Calculations on CO₂ [C2/c] (at 6 GPa) with rVV10 yield a volume of 11.4 Å³ per atom. Experimentally, CO2 (Pa-3) at ambient pressure has a volume of 14.82 Å³/atom (150 K, diffraction).